Simulation summary

| Crystal | Symmetry | System | experiment | Theory | Volume [Å3/atom] |
|---|---|---|---|---|---|
| CaPdCl5 | C2/c | - | - | SevenNet-0 (machine-learned potential) | 27 |
| Cu2TeI6 | R-3 | - | - | HSE06+D3(BJ) | 33 |
| BaRhAl6 | P4/mmm | - | - | DFT (PBEsol) | 20 |
| ordered ZrW0.5Mo1.5N3 | P312 | - | - | optB86b-vdW | 11 |
| Au2Tl2I3Br5 | P1 | +1.5% biaxial strain in the (001) plane | - | rVV10 | 36 |
| ScAlN2 | Cmmm | - | - | DFT-LDA | 10 |
| CaYLiS3 | C2/m | - | - | DFT (PBEsol) | 20 |
| radium fluoride (RaF2) | Fm-3m | - | volume 21.52 Å³/atom (diffraction) | r²SCAN0 | 22 |